Computed values

We ran DFT (LDA) on wolframite-type ScNbO4 [P2/c] and found that its calculated band gap is 3.49 eV. Measurements on it find an optical gap of 4.8 eV (from a fit with excitons, not a Tauc plot, at room temperature, by diffuse reflectance, on a powder).
When a 2D slab of SbSeCl [#12] (4-layer stack) is calculated with r2SCAN+D3(BJ)-ATM, the EA is 4.85 eV.
When Mn$_{3}$Zn$_{2}$Ga$_{2}$ (100) [#12] (4.5 Å thick film) is calculated with DFT (PBEsol), the DOS near E$_{F}$ (about ±0.2 eV) is 0.748 states/eV per atom and the maximum spin magnetic moment on a single atom is 2.834 μ_B.
When Sr$_{2}$Bi$_{2}$O$_{2}$Te$_{3}$ [#12] is calculated with MACE-MPA-0 (machine-learned potential), the formation energy per atom is -1.45 eV/atom.